First-principles data

With DFT (r2SCAN), we obtain for CaCu4Au (#187) a ρ(300 K) of 7.5 micro-ohm cm.
With r2SCAN+rVV10, we obtain for WO2 (tungsten dioxide) (#194) (temperature: 300) a maximum directional lattice thermal conductivity at 300 K from the Boltzmann transport equation with r2SCAN of 266.52 W/m·K, an average lattice thermal conductivity κL at 300 K without isotope scattering (Boltzmann transport equation, r2SCAN) of 191.43 W/m·K, a fractional four-phonon contribution to the inverse lifetime of heat-carrying phonons at 300 K from Boltzmann transport theory at the r2SCAN level of 1.9 %, a phonon mean free path at 50% cumulative lattice thermal conductivity at 300 K (BTE, r2SCAN) of 233.4 nm, an aa component of the lattice thermal conductivity tensor at 300 K (BTE with r2SCAN force constants) of 266.52 W/m·K and a lattice thermal cond. κ_latt ∥ b (T = 300 K, r2SCAN, Boltzmann eq.) of 266.52 W/m·K.
Calculations on Ruddlesden-Popper Ba2RuO4 with DFT (r2SCAN) yield a ΔHf of -2.30 eV atom⁻¹.
With r2SCAN+U, we obtain for TaVO4 (P42) a rigidity modulus of 100 GPa and a modulus of elasticity of 260 GPa.
With r2SCAN+rVV10, we obtain for BaSrMg2Zn2P4 (#11) a theoretical density of 4.02 g/cm³, an E_hull (compound itself excluded from the hull) of 77 meV per atom and an atomization energy per atom of 3.46 eV atom⁻¹.
With r2SCAN, with independent particles, we obtain for NiO2 (nickel dioxide) (#58) an imaginary part of the film's refractive index at 365 nm of 2.64 and a n (film, λ = 365 nm) of 2.73.
With r2SCAN+rVV10, we obtain for As2Se3 (arsenic selenide) (#4) a ΔHf of -0.12 eV atom⁻¹. As measured, As2Se3 (phase not stated) has a formation enthalpy of -103 kJ/mol (single crystal, 298.15 K, uncertainty 21 kJ/mol, direct synthesis calorimetry).
Calculations on ScOI (scandium oxyiodide) (#14) with r2SCAN+rVV10 yield a magnetic moment of 0.00 μ_B/atom.
Calculations on Sb2SeS2 (#166) with r2SCAN+rVV10 yield a volume of 25.3 Å^3/atom.
Calculations on double perovskite cesium sodium yttrium fluoride with DFT (r2SCAN) yield a bulk modulus of 38 GPa.
Calculations on Mg2SnO4 (P4122) (carriers: electrons) with HSE06 with spin-orbit coupling where it matters yield a CBM effective mass of 0.35 m_0.
Calculations on Sc4TaN5 (#71) with DFT (r2SCAN) yield a rigidity modulus of 184 GPa and a modulus of elasticity of 440 GPa.
With r2SCAN+rVV10, we obtain for Hf3TeSe5 (#157) a magnetic moment of 0.00 μ_B/atom.
With PBEsol, with HSE06's band energies, we obtain for ordered Mg0.5Hg0.5O (#166) (carriers: electrons) an abs(S) at ne = 10¹⁸ cm⁻³ (same model) of 530 μV K⁻¹ and a HSE06 electron DOS effective mass of 1.99 m_0.
With DFT (r2SCAN), we obtain for CrN2 (chromium dinitride) (#194) a magnetic moment of 0.00 μ_B/atom.
Calculations on MoO3 (molybdenum(VI) oxide) (#173) with hybrid DFT (HSE06) yield a ΔHf of -1.80 eV atom⁻¹. Experiment gives MoO3 (Pnma) a formation enthalpy of -745.3 kJ/mol (298 K, Kubaschewski thermochemical tables).
With Boltzmann equation in the hybrid HSE06, we obtain for MgBeSiO4 (#62) (temperature: 300) an average lattice thermal conductivity at 300 K from the Boltzmann transport equation (HSE06) of 24.17 W/m·K, a lattice thermal conductivity along the least conductive direction at 300 K (BTE, HSE06) of 15.69 W/m·K, a highest-to-lowest directional ratio of lattice thermal conductivity κl at 300 K obtained by solving the BTE with HSE06 of 1.89, an average phonon broadening relative to mode frequency at 300 K from the BTE with the HSE06 hybrid functional of 0.90 % and a wave-like tunneling fraction of κL at 300 K from the Boltzmann transport equation with HSE06 of 3.00 %.
With DFT (r2SCAN), we obtain for LiSr4Mg7ON7 (#156) a rigidity modulus of 73 GPa and a modulus of elasticity of 176 GPa.
With DFT (r2SCAN), we obtain for the (010) surface of epsilon1-Cu3Ge (Pmmn) a specific surface energy of 1.08 J/m².
Calculations on HfRu2P2 (#62) (temperature: 300) with Boltzmann equation in PET-OMat, on a structure that the potential relaxed and DFT didn't yield a MLIP-BTE ⟨κ_lat⟩ at 300 K of 5.79 W/m·K, a lattice contribution to the thermal conductivity at 300 K, maximum over all directions (Boltzmann transport, machine-learnt potential) of 6.48 W/m·K, a lattice contribution to the thermal conductivity at 300 K, minimized over direction (Boltzmann equation, ML interatomic potential) of 5.19 W/m·K, a lattice thermal conductivity anisotropy ratio κ_max/κ_min at 300 K (BTE, machine-learned potential) of 1.25, an average isotopically pure lattice thermal conductivity at 300 K (BTE, machine-learning potential) of 5.87 W/m·K and a MLIP-BTE average phonon linewidth normalized by frequency at 300 K of 1.25 %.
Calculations on SrErS2 (R-3m) with DFT (r2SCAN) yield a r2SCAN plasma frequency of 4.69 eV, a 300 K resistivity of 8-nm-wide square nanowires calculated with the r²SCAN functional of 39.7 micro-ohm cm, a phonon contribution to the resistivity at 77 K (Ziman formula, r2SCAN meta-GGA) of 3.32 micro-ohm cm, a Drude relaxation time at 300 K (r2SCAN) of 10.9 fs, a temperature coefficient of the phonon-limited resistivity at 300 K in r2SCAN of 0.364 % per K and a r2SCAN electrical resistivity anisotropy ratio (max/min) of 1.24.
With DFT (r2SCAN), we obtain for LuScNi4B4C2 (P4/mmm) a rigidity modulus of 81 GPa and a modulus of elasticity of 214 GPa.
Calculations on Ti4InC3 (#194) (spin-orbit: if heavy) with DFT (r2SCAN) yield a phonon-limited resistivity at 300 K along the most conductive direction (r2SCAN, with any spin-orbit correction) of 14.23 micro-ohm cm, a r2SCAN electrical resistivity anisotropy ratio (max/min, including any SOC correction) of 4.00, an electrical resistivity due to phonon scattering at 77 K in the Ziman approximation, using r2SCAN with any correction for spin-orbit interaction of 1.47 micro-ohm cm, a phonon-limited TCR at 300 K (r2SCAN, including any SOC correction) of 0.456 % per K, a r2SCAN Drude scattering time τ of electrons at 300 K, including any SOC correction of 29.6 fs and a ħω_p (r2SCAN, incl. any SOC correction) of 2.95 eV.
With DFT (r2SCAN), we obtain for FeCo3B4 (#31) a theoretical density of 7.43 g/cm³, an E_hull (compound itself excluded from the hull) of 36 meV per atom, an atomization energy per atom of 5.70 eV atom⁻¹ and an electronic density of states at the Fermi level N(EF) of 0.32 per eV per atom.